Within PBE+D3(BJ), AlGaCO in Pm, no. 6 is found to have a V/N of 12 Å^3/atom. Within HSE06+D3(BJ), the (010) surface of InAl2AsSb2 in Cm (6.6 Å film) is found to have an E$_{vac}$ − E$_{CBM}$ of 4.5 eV. Within GGA-PBE, Mg$_2$YLu$_3$ in C2, no. 5 is found to have a V/N of 28 Å^3/atom. Sc2AlN3 in C2/m was studied in GGA-PBEsol (remark: doubtful: the gap is so narrow that the bands may be inverted), where its m$_e$* equals 0.29 m_e. The (001) surface of CrB-type SrSi in Cmcm (16.2 Å film) was studied in PBE+rVV10L, where its work function Φ equals 2.8 eV. The (110) surface of W$_2$MoSi$_6$ in I4/mmm, no. 139 (6.8 Å film) was studied in optB88-vdW (remark: doubtful: it includes the strain energy of another functional's geometry), where its surface energy σ equals 2.3 J/m^2. Within PBE+D3(BJ), a two-dimensional structure of rhombohedral MoS$_2$ (5 layers) (remark: doubtful) is found to have an IP of 5.3 eV. When MoS2 (2H monolayer, P63/mmc) is measured, the ionisation energy is 6.02 eV (monolayer, UPS). Within r²SCAN, a neutral Al vacancy (site 1 of 2) in Al3In in I4/mmm (36-atom cell) is found to have an average DOS within approximately ±0.4 eV of the Fermi level of 0.422 states/eV per atom. Within vdW-DF-cx, LiFeP in P4/nmm, no. 129 is found to have an average DOS within approximately ±0.4 eV of the Fermi level of 0.559 states/eV per atom. The (110) surface of LaGaSb2 in C2221 (4.3 Å film) was studied in r²SCAN, where its work function Φ equals 4.6 eV. The (110) surface of Si2SnGe in P4/mmm (8.2 Å film) was studied in GGA-PBE (remark: doubtful), where its average DOS within approximately ±0.2 eV of the Fermi level equals 0.538 states/eV per atom. Within PBE0@PBE, the (0001) surface of akimotoite (MgSiO3) in R-3 (9.2 Å film) is found to have a computed E$_g$^dir of 6.360 eV. When bulk MgSiO3 (enstatite, Pbca) is measured, the band gap is 8.8 eV (300 K, normal-incidence specular reflectance).